r2SCAN meta-GGA gives tetragonal LaFe2C2 in No. 139 (remark: without LO-TO splitting) a highest-frequency Γ mode without LO–TO splitting of 598 1/cm.
DFT-LDA gives tetragonal Ca2PdH4 in No. 139 an elastic constant C13 of 35.16 GPa, an elastic constant C33 of 114.0 GPa, an elastic constant C44 of 29.67 GPa, a Poisson's ratio ν_H in the Hill approximation of 0.251, a v_L (polycrystal) of 5.224 km/s and a polycrystalline transverse sound velocity of 3.012 km/s.
r²SCANh gives monoclinic InGa6P4Sb3 in No. 8 (uniaxially strained by +1% along [010]) a calculated band gap of 0.86 eV.
HSE06 hybrid DFT predicts that Hg2Zn6SeSTe6 in Cm has a ρ_calc of 6.064 g/cm³, a mean nearest-neighbor separation of 2.583 angstrom, a unit-cell edge length b of 4.333 angstrom, a cell length c of 7.499 angstrom, an angle between the a and c axes of the conventional cell of 95.05 ° and an average distance from the Hg site to its 4 nearest neighbors of 2.691 angstrom.
HSE06 hybrid DFT predicts that trigonal SrFe2O6 in No. 162 (remark: not the ground state) has a max. atomic spin moment m_s of 2.793 μ_B.
B1WC gives cubic Be4FeSn in No. 216 a calculated minimum vertical band gap of 1.088 eV.
PET-OMAD-S (machine-learned potential) predicts that Mg2HgZnTe4 in Cm has a mean atomic volume of 32.3 A^3/atom.
DFT (PBEsol) gives B2 NiMn in No. 221 (uniaxially strained by +1% along [001]) a DOS within ~0.2 eV of E_F of 0.774 states/eV per atom, a ⟨v_F⟩ of 3.299 10⁵ m/s, a DOS spin polarization near E_F of -64.62 %, a max. atomic spin moment m_s of 3.420 μ_B, an E(ε) − E(0) of -0.074 meV/atom and a stress along the uniaxial loading direction (positive for tension) of 0.094 GPa.
DFT (PBEsol) gives NaLiCuF6 in P-31c a mean atomic volume of 12.1 A^3/atom.
GAM predicts that trigonal ScAl3S4F4 in No. 156 has a calculated band gap of 3.42 eV.
DFT-LDA predicts that cubic iron(III) fluoride (FeF3) in No. 221 (parallel spin configuration) has a magnetic moment per atom of 1.01 μ_B/atom.
r²SCAN+SOC gives rhombohedral Pb2SiC in No. 160 a mean atomic volume of 22.0 A^3/atom.
HSE06 hybrid DFT gives tetragonal Au2ZnSnS4 in No. 112 a calculated band gap of 0.44 eV.
DFT-LDA predicts that cubic silicon (Si) in No. 206 (uniaxially strained by -1.5% along [110]) has a mean atomic volume of 17.6 A^3/atom. Experimentally, unstrained Si (Ia-3) has a volume of 18.26 Å³/atom (diffraction).
r2SCAN meta-GGA gives K4Ag3AuZr2S8 in C2 (remark: doubtful) a hole effective mass (harmonic mean over directions) of 0.793 mₑ.
r2SCAN meta-GGA gives rhombohedral Y3Lu3Zn2N2 in No. 166 a DOS within ~0.4 eV of E_F of 0.669 states/eV per atom.